Formula  Symmetry  System  Theory  Remark  Result  observed
TiZrBa₂O₆  Fm3̄m, cubic  +0.5% uniaxial strain along [110]  DFT-PBE  -  mh* (harmonic average over directions) 1.197 m_e; strain energy per atom 0.274 meV atom⁻¹; uniaxial stress (+ tensile, − compressive) 1.258 GPa  -
PdIr  R-3m  +1.2% biaxial strain in the (0001) plane  DFT-PBE  doubtful: the average over energy may be far from the value at the Fermi level itself, and can even change the other way  density of states within about 0.2 eV of the Fermi energy 1.269 states/eV per atom  -
CoPdSi4  I41/amd  -  PW91  doubtful: it includes the strain energy of another functional's geometry  formation enthalpy -0.31 eV atom⁻¹  -
Ni₂Co₂Ti₃Si₅  Pmm2, orthorhombic  -  DFT-PBE  -  calculated bandgap 0.00 eV  -
MnCrP₂S₆  C2, monoclinic  +1% biaxial strain in the (001) plane  DFT (LDA)  -  magnetization M 0.70 Bohr magnetons per atom  -
Sr₂H₂ClBr  P4mm, tetragonal  at 16 GPa  DFT-PBEsol  -  dilatation ΔV/V -21.19 %  -
La2NiTiO6  Fm-3m  -  DFT-PBE  not the ground state  largest atomic spin magnetic moment 1.518 Bohr magnetons  La2NiTiO6 (P21/c): ordered moment = 2.05 μB (for Ni, 1.5 K, neutron powder diffraction)
NiFeMn  I4mm, tetragonal  +1.5% biaxial strain in the (001) plane  DFT-PBEsol  -  out-of-plane strain ε⊥ for the (001) orientation -3.824 %  -